First-principles data

When In<sub>3</sub>Au<sub>4</sub>Zn (P4/mmm) is calculated with r2SCAN meta-GGA, the mean density of states in a window of roughly ±0.2 eV centred on E<sub>F</sub> is 0.381 states/eV per atom.

When NbMo<sub>4</sub>Pt<sub>2</sub>Al (P-4m2) is calculated with HSE06 hybrid DFT, the V/N is 15.5 Å^3/atom.

We ran DFT (PBEsol) on HfTi<sub>2</sub>Mo (Immm) and found that its aggregate shear-wave velocity V<sub>S</sub> is 2.560 km/s and its Debye characteristic temperature from elastic data is 329.3 K.

When TiSn<sub>3</sub>S<sub>4</sub>Se<sub>4</sub> (P3m1) is calculated with rev-vdW-DF2 (remark: doubtful: the gap is so narrow that the bands may be inverted), the electron band mass is 0.90 m₀.

When WTiN (C2/m) (on the lattice of WMoN) is calculated with r2SCAN+SOC, the mean density of states in a window of roughly ±0.2 eV centred on E<sub>F</sub> is 0.617 states/eV per atom.

When YGaO<sub>3</sub> (R32) is calculated with HSE06 hybrid DFT, the electron band mass is 0.37 m₀.

When GeBi4Te7 (P-3m1) (+4.5% shear strain between [1-100] and [0001]) is calculated with HSE06 hybrid DFT, the theoretical E<sub>g</sub> (direct) is 0.914 eV. As measured, unstrained GeBi4Te7 (P-3m1) has a band gap of 0.21 eV (powder, temperature dependence of resistivity in the intrinsic region).

When Hf<sub>3</sub>NbN<sub>4</sub> (P-6m2) is calculated with HSE12s, the mean density of states in a window of roughly ±0.2 eV centred on E<sub>F</sub> is 0.305 states/eV per atom.

We ran PET-OMAD-S (machine-learned potential) on IrCuMg<sub>4</sub> (P4/mmm) and found that its formation enthalpy is 0.01 eV per atom.

We ran PET-OMat-S+D3(BJ) (machine-learned potential) on MgAlNS (P4/mmm) and found that its bulk modulus B is 127 GPa.

We ran HSE06 hybrid DFT on Sc<sub>2</sub>Zr<sub>2</sub>CoNiZn<sub>2</sub> (I4mm) (at 8 GPa) and found that its wavenumber of the lowest-lying optical phonon at the Brillouin zone centre (negative if imaginary) is 97.76 cm-1.

When Ba<sub>3</sub>CaN<sub>2</sub>O (P4/mmm) is calculated with DFT (PBEsol), the wavenumber of the lowest-lying optical phonon at the Brillouin zone centre (negative if imaginary) is -134.2 cm-1.

When MgHgSn<sub>2</sub>As<sub>3</sub>P (P1) is calculated with r2SCAN meta-GGA (remark: without LO-TO splitting), the highest-frequency Γ mode without LO–TO splitting is 343 cm-1.

When double perovskite tricalcium tungstate (-1.2% biaxial strain in the (100) plane) is calculated with PET-OMat-S (machine-learned potential), the strain energy E<sub>s</sub> is 2.677 meV/atom and the ⟨σ<sub>∥</sub>⟩ (tension positive) is -2.736 GPa.

We ran r2SCAN meta-GGA on NaBiS2 (R3m) and found that its formation enthalpy is -0.84 eV per atom.

We ran DFT (PBEsol) on RuNiAgAl<sub>2</sub> (I4mm) (+1.5% biaxial strain in the (001) plane) and found that its V/N is 13.6 Å^3/atom.

When Rb<sub>2</sub>Li<sub>2</sub>ThO<sub>4</sub> (C2/m) (+2.25% biaxial strain in the (010) plane) is calculated with r2SCAN+D3(BJ)-ATM, the strain energy E<sub>s</sub> is 6.422 meV/atom and the ⟨σ<sub>∥</sub>⟩ (tension positive) is 2.736 GPa.

When PbLa2TiO6 (R-3) is calculated with SevenNet-0 (machine-learned potential) (remark: without LO-TO splitting), the highest-frequency Γ mode without LO–TO splitting is 612 cm-1.

When Ca<sub>2</sub>RhPdZn (Cm) is calculated with r2SCAN meta-GGA, the mean density of states in a window of roughly ±0.4 eV centred on E<sub>F</sub> is 0.372 states/eV per atom.

We ran HSE06 hybrid DFT on Sc<sub>2</sub>SbTe (R-3m) and found that its elastic stiffness constant C<sub>13</sub> is 49.87 GPa, its elastic stiffness constant C<sub>33</sub> is 104.0 GPa, its elastic stiffness constant C<sub>44</sub> is 55.45 GPa, its ν (Hill average) is 0.254, its isotropic aggregate V<sub>P</sub> is 4.699 km/s and its aggregate shear-wave velocity V<sub>S</sub> is 2.699 km/s.

We ran r2SCAN meta-GGA on Zn2SiO4-III (Pnma) (-0.5% biaxial strain in the (010) plane) and found that its unit-cell parameter a is 10.23 Å, its lattice constant b is 6.688 Å, its lattice constant c is 5.039 Å, its ρ<sub>calc</sub> is 4.294 g/cm3, its mean NN distance is 1.722 Å and its d<sub>min</sub>(O–first shell) is 1.627 Å. In experiments on Zn2SiO4 (Pnma), a = 10.29, b = 6.671, c = 5.069 Å (synchrotron powder XRD, on the paper's own axes). In experiments on unstrained Zn2SiO4 (willemite, R-3), the density is 4.17 g/cm³ (X-ray density from cell).

When YInS2 (R-3m) is calculated with PET-OMAD-S (machine-learned potential), the bulk modulus B is 48 GPa.

We ran SG4 on Ca<sub>2</sub>Rh<sub>3</sub>Zn (R-3m) and found that its V/N is 17.4 Å^3/atom.

We ran r2SCAN meta-GGA on hexagonal lanthanum oxide (+3% uniaxial strain along [11-20], other dimensions held) (remark: without LO-TO splitting) and found that its highest-frequency Γ mode without LO–TO splitting is 432 cm-1. Experiment gives unstrained La2O3 (P-3m1) a highest zone-centre phonon of 408 cm⁻¹ (single crystal, Raman spectroscopy).